Calculated properties

At the r2SCAN level, La5As4Bi (space group No. 166) shows a V/N of 31.1 Å^3/atom. According to PBEsol, InTl2Hg3Y3Mg3 (space group No. 44) has a V/N of 23.1 Å^3/atom. At the MACE-MPA-0 (machine-learned potential) level, Ag3MnSe4 (space group No. 121) shows a V/N of 26.2 Å^3/atom. According to PBEsol, InY4Se2S (space group No. 139) has a V/N of 23.8 Å^3/atom. According to rev-vdW-DF2, Se2O (space group No. 5) (remark: doubtful) has a V/N of 19.0 Å^3/atom. According to r2SCAN, W4V8Zr4CN7 (space group No. 42) has a V/N of 11.9 Å^3/atom. According to r2SCAN, PtNi2CuAl2 (space group P4mm) has a V/N of 12.3 Å^3/atom. According to PBEsol, Pd2Pt2Ca2P3 (space group No. 119) has a V/N of 17.5 Å^3/atom. According to PET-OMat-S+D3(BJ) (machine-learned potential), Zr2S3Se (space group No. 12) has a V/N of 23.0 Å^3/atom. At the r2SCAN level, Rh4Co4Cr (space group No. 8) shows a V/N of 12.7 Å^3/atom. At the r2SCAN level, CdCs2GeS2O2 (space group No. 5) shows a V/N of 26.0 Å^3/atom. At the PBEsol level, Re6Ta5Si (space group No. 65) shows a V/N of 15.5 Å^3/atom. According to r2SCAN, Al2AgAu2Ca (space group No. 164) has a V/N of 19.7 Å^3/atom. According to r²SCAN+SOC, W2VCN2 (space group No. 187) has a V/N of 9.7 Å^3/atom. According to HISS, Sr2Mg2SiSn (space group No. 11) has a V/N of 28.0 Å^3/atom. At the PET-MAD-S 1.6 (machine-learned potential) level, VWSi4 (space group P4/mmm) shows a V/N of 12.8 Å^3/atom. At the LAK level, IrW3 (space group No. 223) shows a V/N of 15.7 Å^3/atom. At the PET-OMat-S (machine-learned potential) level, CuZr6Te2 (space group No. 189) shows a V/N of 21.7 Å^3/atom. According to LDA, CoSBr (space group No. 12) has a V/N of 17.8 Å^3/atom. At the r²SCAN+D4 level, AlInTe3 (space group No. 14) shows a V/N of 34.2 Å^3/atom. At the r²SCAN+D3(BJ) level, Bi2Te2S (space group No. 12) shows a V/N of 31.8 Å^3/atom. When Bi2Te2S (R-3m) is measured, the volume is 32.29 Å³/atom (diffraction). At the PET-OMAD-S (machine-learned potential) level, Rh2AgAu3Zn6 (space group I4mm) shows a V/N of 14.5 Å^3/atom. At the r²SCAN+rVV10 level, GaN (space group P-6m2) shows a V/N of 13.1 Å^3/atom. In the lab, GaN (P63mc) shows a volume of 11.52 Å³/atom (diffraction). According to r2SCAN, NaKGe2As2 (space group No. 156) has a V/N of 25.3 Å^3/atom. At the r2SCAN level, GaRhV2 (space group No. 139) shows a V/N of 13.4 Å^3/atom. According to PBEsol, Sn8RhIr5 (space group No. 1) has a V/N of 19.7 Å^3/atom. According to PET-OMAD-S (machine-learned potential), Mo13V2 (space group No. 2) has a V/N of 15.0 Å^3/atom. According to HSE06, KBiSTe (space group R3m) has a V/N of 31.9 Å^3/atom. According to PBEsol, CsRb2MgBr5 (space group Immm) has a V/N of 36.1 Å^3/atom. At the WC level, AgTa (space group No. 221) shows a V/N of 17.3 Å^3/atom. At the PBEsol level, Au2Pd2Lu (space group No. 12) shows a V/N of 17.1 Å^3/atom. At the MS-PBEl level, Ru2Al2Cu (space group No. 83) shows a V/N of 13.2 Å^3/atom.